Simulation summary

* Ta$_{3}$GeSi$_{5}$(001) surface (space group C2, monoclinic), 13.3 Å thick layer: DFT-PBE work function 4.3 eV
* In2GaAs3 (space group I-4m2), (100) surface, 4.2 Å film: DFT-PBEsol surface energy 0.5 J/m²
* ordered MoSi$_{0.5}$Ge$_{1.5}$ (space group Pmc2$_{1}$, orthorhombic), neutral Si monovacancy, cell size N$_{atoms}$ = 24: vdW-DF density of states within about 0.4 eV of the Fermi level 0.409 states/eV per atom
* Ge$_{2}$BiSbS$_{5}$ (space group Cm, monoclinic): mBJ calculated band gap 0.7 eV
* diamond cubic Si (space group Fd-3m), neutral Si vacancy, 32-atom cell, from the pure elements: SCAN (remark: doubtful: it includes the strain energy of another functional's geometry) formation energy 4.3 eV [experiment: Si (Fd-3m): vacancy formation energy 3.6 eV (error 0.5 eV)]
* NbWS$_{4}$ (space group Cm, monoclinic): PBE+D3(BJ) formation energy -1.1 eV per atom
* In2GaP2Bi (space group P3m1), Se substituting for P (next to 1 Ga and 3 In), under -1% of biaxial strain in the (0001) plane (on the ordered crystal's own axes), 12.5% Se: DFT-PBEsol density of states within about 0.4 eV of the Fermi level 0.190 states/eV per atom
* Si$_{2}$CGe(11$\bar{2}$0) surface (space group R3m, rhombohedral), 7.1 Å thick layer: DFT-PBE work function 4.7 eV
* GeSi$_{5}$(100) surface (space group Imm2, orthorhombic), 7.7 Å layer with hydrogen surface passivation: HSEsol ionization potential 5.2 eV
* ordered Si$_{0.5}$Ge$_{0.5}$(100) surface (space group Pmma, orthorhombic), 7.9 Å layer with hydrogen surface passivation: HSE06@PBE calculated band gap 1.9 eV [experiment: Si0.5Ge0.5 (alloy, amorphous): optical gap 1.45 eV (film, hydrogenated a-Si,Ge:H, about 50 at.% Ge, glow discharge, Tauc plot)]
* NbMo$_{3}$S$_{8}$ (space group Pmm2, orthorhombic), In incorporated on the Mo sublattice (site 1 of 3), 1 in every 6 substituted: DFT (LDA) density of states within about 0.4 eV of the Fermi level 0.492 states/eV per atom
* ScInN2 (space group P4/mmm), (110) surface, 9.2 Å film: hybrid DFT (HSE06) calculated smallest direct gap 1.394 eV
* ZrSnS$_{2}$Se$_{2}$ (space group P3m1, trigonal), N incorporated on the S sublattice (next to 3 Sn), 1 in every 8 substituted: PBE+D3(BJ) substitution energy 3.0 eV
* PdSe2 (space group Pa-3), neutral Se-on-Pd antisite, 24-atom cell: DFT-PBE mean outward shift of the defect site's first shell of neighbours 0.146 Å, largest shift of a host atom 0.147 Å
* NbMoS$_{2}$Se$_{2}$ (space group P$\bar{6}$m2, hexagonal), neutral Mo monovacancy, cell size N$_{atoms}$ = 24: DFT (LDA) density of states within about 0.4 eV of the Fermi level 0.700 states/eV per atom
* hexagonal tantalum disilicide(0001) surface, 10.9 Å thick layer: DFT-PBEsol work function 4.3 eV [experiment: TaSi2 (P6422): work function 4.75 eV]
* SrLiSn (space group P6$_{3}$/mmc, hexagonal): PBE+D3 (remark: doubtful: it includes the strain energy of another functional's geometry) formation energy -0.6 eV per atom
* hexagonal gallium mononitride: DFT-PBEsol lattice constant a 3.183 Å, lattice constant c 5.185 Å, density 6.113 g/cm³, mean distance to the nearest neighbour 1.946 Å, shortest distance between two atoms 1.946 Å [experiment: a = 3.189, c = 5.186 Å (wurtzite, 298 K), density 6.1 g/cm³ (298 K)]
* ordered Ga$_{0.2}$Al$_{0.8}$As(100) surface (space group I$\bar{4}$, tetragonal), 13.5 Å thick layer: DFT-PBEsol electron affinity 4.4 eV
* HfSnSe$_{4}$ (space group P2/m, monoclinic), two-dimensional crystal, thickness 1 layer: DFT-PBE work function 6.0 eV
* BaSrBi5Sb (space group P4/mmm): DFT-PBEsol volume 31 Å³ per atom
* ordered GaTe$_{0.5}$Se$_{0.5}$ (space group R3m, rhombohedral), two-dimensional crystal, thickness 1 layer: DFT (r2SCAN) (remark: doubtful) ionization potential 5.3 eV
* CoNi$_{3}$ (space group Cmmm, orthorhombic), neutral Ni monovacancy (next to 2 Co and 10 Ni), cell size N$_{atoms}$ = 32: DFT (r2SCAN) mean outward shift of the defect site's first shell of neighbours -0.036 Å, largest shift of a host atom 0.077 Å
* AlGa2N3 (space group P-3m1), (10-10) surface, 10.3 Å film: PET-OMAD-S (machine-learned potential) surface energy 3.2 J/m²